Compound; Symmetry; Case; observed; Theory; Remark; Result
NaSn2S4; R-3m; -; -; DFT (r2SCAN); -; magnetization M 0.00 μB/atom
Pd3S4; Fd-3m; -; -; DFT (r2SCAN); -; "theoretical density 5.87 g/cc; cohesive energy 3.77 eV/atom; electronic density of states at the Fermi level N(EF) 0.278 per eV per atom"
Li2MgTa2Nb2O8; Pm; -; -; DD-r2SCANH with spin-orbit coupling; -; computed band gap 2.25 eV
Ni2In-type Zr2Al; -; -; -; DFT (r2SCAN); -; atomic volume 20.6 Å³/atom
Ti6Be2BC6; R-3m; -; -; DFT (r2SCAN); -; "r2SCAN electron-phonon resistivity at 300 K in the lowest-resistivity direction 16.23 uOhm cm; r2SCAN electrical resistivity anisotropy ratio (max/min) 1.70; phonon-limited resistivity at 77 K from the Ziman formula (r2SCAN) 0.63 uOhm cm; temperature coefficient of the phonon-limited resistivity at 300 K in r2SCAN 0.560 % per K; Drude relaxation time at 300 K (r2SCAN) 26.6 fs; ħω_p (r²SCAN) 3.13 eV"
MgPdSn(100) slab; Pnma; -; -; DFT (r2SCAN); -; work function Φ 3.60 eV
ThRu4Sb12; Im-3; -; -; DFT (r2SCAN); -; electronic part of the relative permittivity at the r²SCAN level 26.37
Ag2ZnSiO4; P21; -; -; DFT (r2SCAN); -; magnetization M 0.00 μB/atom
Rb4NaLu3Ta2O12; P21212; gap: HSE06, wavelength: 589, thickness: 500; -; an independent-particle absorption spectrum (r2SCAN, shifted to HSE06's gap); -; "computed absorption onset offset E_onset − Eg 0.23 eV; optical constant n at 589 nm 1.84; Δn(589 nm) 0.073"
manganese germanium diphosphide(110) slab; I-42d; -; -; DFT (r2SCAN); -; surface formation energy 0.89 J m-2
2H-cuprous ferrite; P63/mmc; -; CuFeO2 (delafossite): bulk modulus = 156 GPa (powder, 3rd-order Birch-Murnaghan fit to 10 GPa, high-pressure XRD); r2SCAN+U; -; bulk modulus B 159 GPa
Ti3SnO7(011) slab; P21/m; -; -; DFT (r2SCAN); -; IP 5.91 eV
lutetium chromite; Pnma; -; -; r2SCAN+U; -; E_form -3.19 eV/atom
Fe3Ge4Sb3(100) slab; Im-3m; -; -; DFT (r2SCAN); -; surface formation energy 0.60 J m-2
antimony pentasulfide; P21/c; -; -; hybrid DFT (HSE06); -; computed band gap 1.78 eV
Gd2FeIrB4(111) slab; P21/m; -; -; r2SCAN+rVV10; -; surface formation energy 2.31 J m-2
DyLuO2S; P3m1; -; -; hybrid DFT (HSE06); 4f levels left out; "computed minimum direct band gap 4.29 eV; computed band gap in the presence of spin-orbit coupling 4.10 eV"
Ge3AsP(20-1) slab; C2/m; -; -; DFT (r2SCAN); -; surface formation energy 0.67 J m-2
Li2InSb; Fm-3m; (100) surface; -; r2SCAN+rVV10; -; IP 2.82 eV
FeSn; P4/mmm; double counting: fixed, bands: r2scan, kelvin: 600; -; r2SCAN+DMFT at 600 K with a fixed double counting; with mostly assumed scattering; "paramagnetic PF (DMFT, 600 K) 0.1 μW/(cm K²); paramagnetic DMFT electronic thermal conductivity at 600 K 21.6 W/m·K"
copper antimony ditelluride; Pnma; temperature: 600, bands: hse06, carriers: holes, doping: 19; -; perturbation theory (r2SCAN); -; electronic dielectric constant supplied to AMSET 20.1
CaB3C; P4/mbm; -; -; r2SCAN, from the Fermi surface; -; mean intraband plasma frequency 3.97 eV
CuBS2; R3c; -; CuBS2 (I-42d): band gap = 3.61 eV (powder, UV-Vis diffuse reflectance); DD-RSH-CAM with spin-orbit coupling; -; computed band gap 2.99 eV
Sr3Bi4O9; Cc; (11-1) surface; -; DFT (r2SCAN); -; surface formation energy 0.51 J m-2